Computed values

HgMn5Se2Te4 (P3m1) | LDA | maximum local spin moment 4.787 μB
Sr₂RuSnO₆ (P4/mbm, #127) | HSE06 | maximum local spin moment 1.469 μB
Sr4RhVO8 (P4/mmm) | r2SCAN | maximum local spin moment 0.000 μB
ZnVFeO₄ (Cmcm, #63) | r2SCAN | maximum local spin moment 3.650 μB
TiRuAl₂ (Fm3̄m, #225), at 4.5 GPa | PBEsol (remark: doubtful) | maximum local spin moment 0.281 μB
MgMnF₄ (Cmmm, #65) | LAK | maximum local spin moment 4.631 μB
ordered MnS₀.₅Se₀.₅ (P4mm, #99), +0.5% biaxial strain in the (001) plane | LDA | maximum local spin moment 3.675 μB
Ca₃Re₂CoO₉ (Cmcm, #63) | PBE+U | maximum local spin moment 2.700 μB
LiMnNbO₄ (P4₃22, #95) | PBEsol+U | maximum local spin moment 4.593 μB
Cd4CoO5 (C2/m) | r2SCAN | maximum local spin moment 2.690 μB
CsMoIn2F6 (Fm-3m) | rev-vdW-DF2 | maximum local spin moment 2.483 μB
Tl2V3BiO8 (C2/m) | r2SCAN | maximum local spin moment 1.790 μB
K₃Ni₂Nb₃O₁₂ (P31m, #157) | PBE+U | maximum local spin moment 1.780 μB
NaFeO₂ (C2/m, #12) | PBE | maximum local spin moment 3.808 μB [lab value: NaFeO2 (β, Pna21): ordered moment = 4.2 μB (for Fe, 290 K)]
Ba₂FeF₆ (Cmce, #64) | PBE+U | maximum local spin moment 3.770 μB [lab value: Ba2FeF6 (I4/mmm): ordered moment = 3.46 μB (for Fe, 4.2 K)]
MnSb₂O₄ (P4₂/mbc, #135) | PBE+U | maximum local spin moment 4.610 μB [lab value: ordered moment = 4.32 μB (for Mn, 5 K, neutron powder diffraction)]